Crystal	Symmetry	System	experiment	Method	Remark	Result
LiIr$_3$	Imm2	Pd dopant on an Ir site (next to 8 Ir and 4 Li), Pd doping level: 16.7%	-	DFT-LDA	-	density of states within about 0.4 eV of the Fermi energy 0.695 states/eV per atom
W$_2$Mo$_2$Se$_7$Te	Pm	2D sheet, layer count 1	-	HSEsol	-	calculated bandgap 2.0 eV
α-copper metavanadate	-	(100) surface, thickness t = 13.3 Å	-	vdW-DF-C09	doubtful	largest on-site spin moment 0.227 μB
MoSeTe	Cm	2D sheet, layer count 1	-	DFT-LDA	doubtful: it includes the strain energy of another functional's geometry	formation enthalpy -0.4 eV/atom
MgHf$_2$O$_5$	Cmcm	(001) surface, thickness t = 10.5 Å	-	SevenNet-0 (machine-learned potential)	-	surface energy 1.5 J/m^2
carbon	R-3m	2D sheet, 2-layer-thick film	C (graphene monolayer, P63/mmc): work function 4.4 eV (monolayer, UPS)	DFT-LDA	doubtful	E$_{vac}$ − E$_F$ 4.5 eV
MgZn$_2$O$_3$	Imm2	(010) surface, thickness t = 14.5 Å	-	GGA-PBEsol	-	ionisation energy 6.2 eV
LaNbO4	I41/a	-	LaNbO4 (C2/c): optical gap 4.35 eV (from a fit that allows for excitons, at an unstated temperature, by diffuse reflectance, on a powder)	PBE0@PBE	-	calculated smallest direct gap 6.954 eV
SnGeCSi$_5$	Amm2	-	-	GGA-PBEsol	-	average distance d$_{avg}$ from C to the 4 nearest atoms 2.003 Å
SnSi3O8	Immm	Ag substituting for Si (6-fold site), 1 in 12	-	MACE-MPA-0 (machine-learned potential)	-	substitutional energy 9.0 eV
SnGeSe$_2$S$_2$	P2/m	-	-	r²SCAN+D3(BJ)	doubtful	reciprocal of the direction-averaged inverse hole effective mass 0.858 mₑ
manganese phosphide	Pnma	(100) surface, thickness t = 10.3 Å	-	GGA-PBE	doubtful: it includes the strain energy of another functional's geometry	surface energy 2.4 J/m^2
FeB-type titanium monosilicide	-	(010) surface, thickness t = 5.5 Å	-	GGA-PBE	-	E$_{vac}$ − E$_F$ 4.1 eV
cubic aluminum arsenide	-	(110) surface, thickness t = 14.2 Å	-	PW91	-	surface energy 0.7 J/m^2
Li$_3$Ag$_5$	P3m1	-	-	GGA-PBEsol	-	formation enthalpy -0.1 eV/atom
InGaAsSb	R3m	(11-20) surface, thickness t = 4.3 Å	-	DFT-LDA	-	surface energy 0.4 J/m^2